Ni3Au3Sn2 (space group Pmm2) by MACE-MPA-0 (machine-learned potential) → isotropic shear modulus μ (Hill approximation) 15.36 GPa, modulus of elasticity (Hill average) 43.98 GPa
ordered Sn0.5Ge0.5Se0.5Te0.5 (space group Pm), [100], [010] shear strain component = +5.4% by HSE06@PBE → calculated band-gap energy 0.77 eV
Sc5GaN6 (space group P4/mmm) by PBE (remark: doubtful: it includes the strain energy of another functional's geometry) → ΔH_f -1.57 eV/atom
PdCd3 (space group Pm-3m) by LAK (remark: doubtful) → density of states within about 0.2 eV of the Fermi energy 0.313 states/eV per atom
FeCoCuPb (space group F-43m) by PBEsol (remark: doubtful) → density of states within about 0.2 eV of the Fermi energy 0.446 states/eV per atom, electron spin polarization in an energy window around E_F -16.44 %
CSi3 (space group R3m), (0001) in-plane biaxial strain of +2.4% by PBE → atomic volume 15.4 Å^3/atom
CuAlSb4O12 (space group P2/m) by PBEsol → largest local spin magnetic moment μ_spin 0.136 μ_B
Mg2Cd3Co3O8 (space group Pm) by PBEsol (remark: not the ground state) → atomic volume 13.0 Å^3/atom
ordered SrTi0.5Zr0.5O3 (space group P4/mmm) by r2SCAN → ΔH_f -3.49 eV/atom
zircon-type ZrSiO4, uniaxial [001] strain of +1.5% by WC → hole effective mass (harmonic mean over directions) 2.101 m0
strontium titanium oxide (SrTiO3) (space group R3m) by MACE-MPA-0+D3(BJ) (machine-learned potential) → atomic volume 12.1 Å^3/atom; vs experimental value: SrTiO3 (Pm-3m): volume 11.91 Å³/atom (diffraction)
HfTiS4 (space group Pc) by PW91 (remark: doubtful: it includes the strain energy of another functional's geometry) → ΔH_f -1.34 eV/atom
rhombohedral barium titanium oxide (space group R3m), (10-10) in-plane biaxial strain of -0.8% by WC → m_e* 0.68 m0; vs experimental value: unstrained BaTiO3 (phase not stated): electron mass 10 m_e (smallest effective mass, slightly oxygen-deficient)
Ga2AlSb3 (space group P3m1) by r2SCAN → ΔH_f -0.24 eV/atom
MgHF (space group F-43m) by LDA (remark: doubtful) → m_e* 0.46 m0
ordered Hf0.5Zr0.5S2 (space group P2/m), +2% biaxial strain in (100), no Poisson relaxation by PBE+D3(BJ) (remark: doubtful) → m_e* 0.66 m0
ordered Ge0.625Sn0.375 (space group P3m1), uniaxial [0001] strain of -3.6% by PBE → uniaxial stress (tension positive) -3.891 GPa
AuCu5Sn6 (space group P-3m1), at 8 GPa by r2SCAN → atomic volume 17.9 Å^3/atom
Ti2NbTa2C5 (space group R3m) by PBE → atomic volume 10.8 Å^3/atom
ordered Sn0.125Si0.375Ge0.5 (space group P3m1) by PBEsol → density of states within about 0.2 eV of the Fermi energy 0.092 states/eV per atom
GdZnTl (space group P6_3/mmc) by PBEsol → largest local spin magnetic moment μ_spin 7.106 μ_B
rhombohedral BiAlO3, (0001) in-plane biaxial strain of -2% by RPBE → m_e* 0.39 m0
MgGaAlO4 (space group Imma), -2.4% uniaxial strain along [100], other dimensions held by PBEsol → m_e* 0.33 m0
Cs3AuS (space group P6_3/mmc) by r2SCAN → hole effective mass (harmonic mean over directions) 3.561 m0
PrNi9Si2 (space group I4_1/amd) by PBE → ΔH_f -0.46 eV/atom
dolomite-type Mg0.5Cd0.5CO3 (space group R-3), -1.5% biaxial strain in (0001), no Poisson relaxation by PBE → strain-induced change in total energy 4.962 meV atom⁻¹, ⟨σ_∥⟩ (tension positive) -4.588 GPa
Pd5Al3 (space group Pbam), (010) in-plane biaxial strain of -1.5% by MEAM (force field) → strain-induced change in total energy 5.975 meV atom⁻¹, ⟨σ_∥⟩ (tension positive) -4.747 GPa
In4GaAlSb6 (space group P3m1) by r2SCAN → ΔH_f -0.22 eV/atom
3C-aluminum nitride, pressure: 3 GPa by PBE → m_e* 0.37 m0
WRu2Co (space group P4/mmm), on the lattice of TaRu2Co by PBE → magnetic moment per atom 0.05 Bohr magnetons per atom
VPd2Pb (space group Fm-3m), lattice fixed to that of VNi2Pb by PBE → density of states within about 0.2 eV of the Fermi energy 0.984 states/eV per atom, mean magnitude of the group velocity on the Fermi surface 2.531 10⁵ m/s, electron spin polarization in an energy window around E_F 50.49 %, largest local spin magnetic moment μ_spin 1.834 μ_B
Hf3ZrO8 (space group P-42m), -3% uniaxial strain along [001] by r2SCAN → ε(0) 58.5